Fe6MnPdB4 (Amm2, #38)
functional: LDA
net magnetic moment μ: 0.99 μB/atom

SrMg6Al2 (P4/mmm)
functional: PET-OMat-S (machine-learned potential)
second-order elastic constant C44: 27.80 GPa
polycrystalline Poisson's ratio ν (Hill average): 0.295
longitudinal sound velocity v_l (polycrystalline): 5.220 km s⁻¹
v_t (polycrystal): 2.817 km s⁻¹
Debye temperature (elastic): 322.2 K

BaZnGa (P4/nmm)
functional: PBEsol
remark: without LO-TO splitting
highest phonon wavenumber at q = 0 (without LO–TO splitting): 170 cm⁻¹

β-bismuth tetratitanate, +1% biaxial strain in the (001) plane
functional: r2SCAN
strain-induced change in total energy: 2.120 meV per atom
average in-plane normal stress (+ tensile, − compressive): 2.762 GPa

CdZn4SeTe4 (R3m)
functional: HSE06
cell length a: 4.338 Å
c-axis length: 53.39 Å
D_calc: 5.514 g/cm³
⟨d_NN⟩: 2.624 Å
shortest Se–neighbor distance in the first coordination shell: 2.471 Å
maximum distance from Se to its first-shell neighbors: 2.597 Å

SrO4Br2 (Ccce, #68), on the lattice of SrO4Cl2
functional: LDA
theoretical band gap: 1.53 eV

Ge3SnTe4 (I-42m, #121)
functional: rVV10
remark: doubtful: it includes the strain energy of another functional's geometry
E_f: 0.13 eV/atom

InAl4Sb2P3 (Cm)
functional: MS-B86bl
E_f: -0.36 eV/atom

Ag5BrI4 (I4/mmm), +2% biaxial strain in the (110) plane
functional: HSE06
theoretical E_g^dir: 3.258 eV

Hf2CoPtGe2 (P3m1, #156)
functional: PBEsol
lowest Γ-point phonon frequency excluding acoustic modes (imaginary reported as negative): 95.89 cm⁻¹
basal-plane ρ_e-ph at 300 K: 52.66 micro-ohm cm
phonon-limited resistivity along the c axis at 300 K: 142.9 micro-ohm cm
electron-phonon coupling constant λ: 0.323
electron mean free path at 300 K: 4.494 nm

Zr3V2Zn (P4/mmm, #123)
functional: PBEsol
remark: not the ground state; doubtful; without LO-TO splitting
highest phonon wavenumber at q = 0 (without LO–TO splitting): 221 cm⁻¹

Ti6Sn2O (Fm-3m, #225)
functional: HSE06
mean atomic volume: 15.8 Å^3/atom

CdHg2Zn2S5 (Imm2, #44)
functional: r2SCAN
remark: without LO-TO splitting
highest phonon wavenumber at q = 0 (without LO–TO splitting): 307 cm⁻¹

SrCoO6Br (P312)
functional: PBEsol
remark: doubtful
⟨ε_∞⟩: 7.992
direction-averaged n(0): 2.827

Mg2ScPd3 (P4/mmm, #123)
functional: r2SCAN
lowest Γ-point phonon frequency excluding acoustic modes (imaginary reported as negative): 86.79 cm⁻¹

Sc2PtO2 (I4/mmm)
functional: WC
theoretical band gap: 0.00 eV

PdAu2Zn2 (R-3m, #166), -0.5% biaxial strain in the (0001) plane
functional: MACE-MPA-0 (machine-learned potential)
mean atomic volume: 16.0 Å^3/atom

GaAl4N5 (Immm, #71)
functional: r2SCAN
cell length a: 2.881 Å
b lattice parameter: 4.075 Å
c-axis length: 14.42 Å
D_calc: 4.861 g/cm³
⟨d_NN⟩: 2.020 Å
shortest Ga–neighbor distance in the first coordination shell: 2.037 Å

InNbO4 (P21/c)
functional: PBEsol
remark: without LO-TO splitting
highest phonon wavenumber at q = 0 (without LO–TO splitting): 815 cm⁻¹
observed: InNbO4 (P2/c): highest zone-centre phonon = 817 cm⁻¹ (powder, Raman spectroscopy)

NbNi5 (Cmmm)
functional: OFR2
DOS near E_F (about ±0.2 eV): 0.875 states/eV per atom

YTeBr (P4/nmm)
functional: PBEsol
remark: doubtful
⟨ε_∞⟩: 10.72
orientation-averaged phonon thermal conductivity at 300 K: 2.256 W/m-K
phonon thermal conductivity perpendicular to the c-axis at 300 K: 2.483 W/m-K
directionally averaged lattice thermal conductivity at 300 K without isotope scattering: 2.268 W/m-K
direction-averaged n(0): 3.273

orthorhombic germanium selenide
functional: DD-r2SCANH
theoretical band gap: 1.43 eV
observed: band gap = 1.0 eV (single crystal, optical absorption)

Pd5Tl (Cmmm, #65)
functional: PBEsol
DOS near E_F (about ±0.2 eV): 0.976 states/eV per atom
shear modulus (VRH average): 47.92 GPa
VRH Young's modulus: 131.9 GPa
polycrystalline Poisson's ratio ν (Hill average): 0.376
longitudinal sound velocity v_l (polycrystalline): 4.290 km s⁻¹
v_t (polycrystal): 1.912 km s⁻¹

Hf2AgGa (Fm-3m, #225)
functional: rMS-RPBEl
E_f: -0.23 eV/atom